Computed values

With DFT (r2SCAN), we obtain for a 2D sheet of CoSBr (C2/m) (2 monolayers) a calculated band gap of 1.1 eV.
With hybrid DFT (HSE06), we obtain for the (100) surface plane of CoFe3 (P4/nmm) (slab thickness = 8.4 Å) a calculated band gap of 0.0 eV.
Calculations on the (110) surface plane of NiCoAs (F-43m) (slab thickness = 7.6 Å) with hybrid DFT (HSE06) yield a calculated band gap of 0.0 eV.
Experimentally, bulk InPt2U2 (P42/mnm) has a band gap of 0 eV (metallic, no gap). Calculations on the (100) surface plane of InPt2U2 (P4_2/mnm) (slab thickness = 3.7 Å) with DFT (r2SCAN) yield a calculated band gap of 0.0 eV.
Experiment gives Pd1.5Te2 (alloy) a band gap of 0 eV (a metal, no gap). Calculations on Pd3Te4 (C2/m) with hybrid DFT (HSE06) yield a calculated band gap of 0.0 eV.
Calculations on RuCaAsF (P4/nmm) with vdW-DF yield a calculated band gap of 0.0 eV.
Calculations on the (10-10) surface of CaSb (P63/mmc) (8.2 Å film) with hybrid DFT (HSE06) yield a calculated band gap of 0.2 eV.
With r2SCAN+D3(BJ), we obtain for the (110) surface plane of ZrY2As3 (I4/mmm) (slab thickness = 11.3 Å) a calculated band gap of 0.0 eV.
With TM, we obtain for the (010) surface of Ba6PN2 (C2/m) (4.1 Å film) a calculated band gap of 0.0 eV.
With HISS, we obtain for ordered Hf0.75Zr0.25C (P4/mmm) a calculated band gap of 0.0 eV.
Calculations on the (010) surface of GaAlNSb (Cc) (11.2 Å film) with HISS+SOC yield a calculated band gap of 1.5 eV.
Calculations on InAl11P2Sb10 (Amm2) with hybrid DFT (HSE06) yield a calculated band gap of 1.4 eV.
With r2SCAN+rVV10, we obtain for a 2D sheet of ZnPbO2 (P4mm) (2 monolayers) (remark: doubtful: the gap is so narrow that the bands may be crossed or inverted) a calculated band gap of 0.1 eV.
Calculations on Sn3TiS3Se5 (Pm) with rVV10 yield a calculated band gap of 0.2 eV.
Calculations on IrScLu5O12 (P1) with DFT (r2SCAN) yield a calculated band gap of 0.8 eV.
With DFT (r2SCAN), we obtain for SnGaAu4Sb2 (I4/mmm) a calculated band gap of 0.0 eV.
Calculations on the (001) surface plane of BiYO4 (P2/c) (slab thickness = 8.2 Å) with hybrid DFT (HSE06) yield a calculated band gap of 2.9 eV.
Calculations on the (110) surface plane of Mo6WTa2 (C2/m) (slab thickness = 8.4 Å) with DFT-PBEsol yield a calculated band gap of 0.0 eV.
With vdW-DF-cx, we obtain for Cu2Sb2O2SSe (P4mm) (remark: doubtful: the gap is so narrow that the bands may be crossed or inverted) a calculated band gap of 0.1 eV.
As measured, bulk Cu2V2O7 (Fdd2) has a band gap of 2.13 eV (powder, diffuse reflectance). Calculations on the (010) surface of Cu2V2O7 (Fdd2) (15.2 Å film) with HISS (remark: not the ground state) yield a calculated band gap of 3.5 eV.
With MS-PBEl, we obtain for a film with its surfaces parallel to the (10-10) planes of Ga4MgSr (approximately 12 Å thick, indexed in the unit cell of the ordered structure) a calculated band gap of 0.0 eV.
Calculations on the (001) surface of Rb2SrSnTe4 (I-42m) (15.9 Å film) with hybrid DFT (HSE06) yield a calculated band gap of 1.8 eV.
With HSE12s, we obtain for molybdenum tetrachloride (C2/m) a calculated band gap of 1.1 eV.
Calculations on the (101) surface of Fe5Co3Pt2 (P4/mmm) (10.8 Å film) with HISS yield a calculated band gap of 0.0 eV.
With HSE12s, we obtain for SnAu3Pd4 (I4/mmm) a calculated band gap of 0.0 eV.
Calculations on the (001) surface of MgAu6Zn5 (Immm) (19.7 Å film) with HISS yield a calculated band gap of 0.0 eV.
With evGW0@r2SCAN, we obtain for Al3InAs2P2 (Pmm2) a calculated band gap of 2.0 eV.
With DFT (r2SCAN), we obtain for NbCuSe3 (R-3) a calculated band gap of 0.0 eV.
With hybrid DFT (HSE06), we obtain for the (110) surface plane of LiCsSeO4 (F-43m) (slab thickness = 11.5 Å) a calculated band gap of 5.9 eV.
Calculations on the (101) surface plane of ZrScTe (P4/nmm) (slab thickness = 10.9 Å) with hybrid DFT (HSE06) yield a calculated band gap of 0.0 eV.
Calculations on the (100) surface of Ta5Ru (C2/m) (14.5 Å film) with DFT (r2SCAN) yield a calculated band gap of 0.0 eV.
Calculations on the (101) surface plane of ordered Ta1.5Nb0.5Mn (P4/mmm) (slab thickness = 11.7 Å) with hybrid DFT (HSE06) yield a calculated band gap of 0.0 eV.